Simulation summary

When NiSn(BO3)2 in No. 148 (at 300 K) is calculated with r2SCAN+U, the median phonon mean free path for heat conduction is 66 nm, the median phonon group velocity (heat-carrying modes) is 4.0 km/s and the median τ of heat-carrying phonons is 15 ps.

When holes in CsK2Sb in Fm-3m is calculated with HSE06 with spin–orbit coupling, the Seebeck coefficient (1e+18 cm⁻³ doping, 300 K) is 631 uV/K, the Seebeck coefficient (1e+19 cm⁻³ doping, 300 K) is 434 uV/K, the Seebeck coefficient (1e+20 cm⁻³ doping, 300 K) is 244 uV/K and the Seebeck coefficient (1e+21 cm⁻³ doping, 300 K) is 86 uV/K.

When PtSe4 in No. 14 (at 300 K) is calculated with r2SCAN+rVV10, the percentage ratio of third-order to harmonic forces under classical thermal sampling is 17, the percentage of the inverse lifetime of heat-carrying phonons due to four-phonon collisions is 7 and the Wigner coherence term as a percentage of total κL is 1.

We ran r2SCAN on TaTe3 in Cmcm and found that its superconducting gap Δ is 0.12 meV, its London penetration depth λL is 78 nm, its coherence length ξ is 540 nm, its renormalized Sommerfeld coefficient γ0(1 + λep) is 6.2 mJ/(K² mol of formula units), its spin-summed Fermi-level DOS is 0.44 per eV per atom and its ħΩ_p is 3.1 eV.

When electrons in VSbO5 in C2/c is calculated with r2SCAN with spin–orbit coupling, the Seebeck coefficient (1e+18 cm⁻³ doping, 900 K) is -674 uV/K, the Seebeck coefficient (1e+19 cm⁻³ doping, 900 K) is -476 uV/K, the Seebeck coefficient (1e+20 cm⁻³ doping, 900 K) is -280 uV/K and the Seebeck coefficient (1e+21 cm⁻³ doping, 900 K) is -106 uV/K.

We ran r2SCAN with spin–orbit coupling on Ba2MgSeO6 in Fm-3m and found that its ratio of electrical conductivity to relaxation time at 900 K without doping is 0.0012 ×10¹⁸ per Ω m s.

We ran r2SCAN on Ca2ScGaS5 in No. 36 (remark: signs depend on the cell's orientation) and found that its e15 is 0.29 C/m², its e24 is 0.05 C/m², its e31 is 0.34 C/m², its e32 is 0.23 C/m² and its e33 is 0.51 C/m².

We ran r2SCAN on CuAlTe2 in I-42d and found that its ⟨ε_static⟩ is 10.1, its mean polar optical phonon energy is 36 meV and its average phonon energy ⟨ħω⟩ is 20 meV.

We ran r2SCAN on Li3Al(BO3)2 in No. 2 (at 300 K) and found that its phonon frequency below which 50% of the heat is carried is 75 cm^-1 and its phonon frequency below which 90% of the heat is carried is 227 cm^-1.

When Heusler YPd2Pb is calculated with r2SCAN, the average volume per atom is 20.0 Å³ per atom. Experimentally, YPd2Pb (Fm-3m) has a volume of 19.46 Å³/atom (diffraction).

We ran r2SCAN+U on BaCuFeF7 in No. 9 and found that its one-dimensional rms displacement of Ba atoms at 0 K is 0.040 angstrom, its one-dimensional rms displacement of Cu atoms at 0 K is 0.044 angstrom, its one-dimensional rms displacement of Fe atoms at 0 K is 0.041 angstrom and its one-dimensional rms displacement of F atoms at 0 K is 0.066 angstrom.

When Mg2ZnSeS2 in No. 36 is calculated with r2SCAN, the vibrational free energy F_vib at T = 50 K is 40 meV per atom, the vibrational free energy F_vib at T = 100 K is 37 meV per atom, the vibrational free energy F_vib at T = 200 K is 21 meV per atom, the vibrational free energy F_vib at T = 298 K is -4 meV per atom, the vibrational free energy F_vib at T = 600 K is -123 meV per atom and the vibrational free energy F_vib at T = 1000 K is -340 meV per atom.

We ran r2SCAN with spin–orbit coupling on Ca2AgSi3 in Fmmm (remark: The undoped crystal's own electrons and holes change the coefficient by 10 μV/K or more up to 10²¹ per cm³ at 300 K, up to 10²¹ at 600 K and up to 10²¹ at 900 K, and the second set's often at heavier doping and lower temperature too. Those values, of which some even have their sign reversed, hang on the overlap, and on giving electrons and holes the same relaxation time. r2SCAN can close a real gap. HSE06 gives these bands no gap) and found that its intrinsic Seebeck coefficient at 300 K is -4 uV/K, its intrinsic Seebeck coefficient at 600 K is -10 uV/K and its intrinsic Seebeck coefficient at 900 K is -16 uV/K.

When SrGa2O4 in No. 4 is calculated with r2SCAN (remark: signs depend on the cell's orientation), the electronic EO coefficient r32^el is -0.26 pm/V, the electronic EO coefficient r22^el is 0.18 pm/V, the electronic EO coefficient r12^el is -0.04 pm/V, the electronic EO coefficient r52^el is 0.08 pm/V, the electronic EO coefficient r43^el is -0.26 pm/V and the electronic EO coefficient r61^el is -0.04 pm/V.

When γ-Li2BeSiO4 is calculated with r2SCAN (remark: signs depend on the cell's orientation), the nonlinear optical coefficient d14 is 0.10 pm/V.

When free holes in β-Li2TiO3 in No. 15 is calculated with HSE06 with spin–orbit coupling, the Seebeck coefficient (1e+18 cm⁻³ doping, 300 K) is 702 uV/K, the Seebeck coefficient (1e+19 cm⁻³ doping, 300 K) is 504 uV/K, the Seebeck coefficient (1e+20 cm⁻³ doping, 300 K) is 307 uV/K and the Seebeck coefficient (1e+21 cm⁻³ doping, 300 K) is 127 uV/K.

When 1T-ZrTe2 in P-3m1 (at 300 K) is calculated with r2SCAN+rVV10, the median phonon mean free path for heat conduction is 44 nm, the median phonon group velocity (heat-carrying modes) is 1.8 km/s and the median τ of heat-carrying phonons is 19 ps.

When Tm(SO4)(OH) in No. 14 is calculated with r2SCAN (remark: without LO-TO splitting), the maximum zone-center phonon frequency (no LO-TO splitting) is 3754 cm^-1.

When La(SeO4)F in No. 12 is calculated with r2SCAN, the frequency of the strongest IR mode is 790 cm^-1, the maximum IR mode intensity is 841 km/mol, the combined IR intensity of all vibrational modes is 3900 km/mol and the maximum polar-mode LO frequency ωLO is 994 cm^-1.

When Ga2Te2S in No. 44 is calculated with r2SCAN with spin–orbit coupling, the intrinsic Seebeck coefficient at 900 K is -422 uV/K.

When CuBSeS in No. 24 is calculated with r2SCAN, the frequency of the strongest IR mode is 528 cm^-1, the maximum IR mode intensity is 410 km/mol, the combined IR intensity of all vibrational modes is 1126 km/mol and the maximum polar-mode LO frequency ωLO is 654 cm^-1.

When Cu2GaBS4 in No. 82 is calculated with r2SCAN, the ordinary refractive index is 2.744 and the refractive index for light polarized along the c axis is 2.734.

We ran r2SCAN on Mg2Mn3ScS8 in No. 12 (remark: has imaginary modes; without LO-TO splitting) and found that its maximum zone-center phonon frequency (no LO-TO splitting) is 367 cm^-1.

We ran HSE06 with spin–orbit coupling on free holes in BaMgSnSb2 in No. 36 and found that its Seebeck coefficient (1e+18 cm⁻³ doping, 300 K) is -2 uV/K, its Seebeck coefficient (1e+19 cm⁻³ doping, 300 K) is -2 uV/K, its Seebeck coefficient (1e+20 cm⁻³ doping, 300 K) is -2 uV/K and its Seebeck coefficient (1e+21 cm⁻³ doping, 300 K) is 5 uV/K.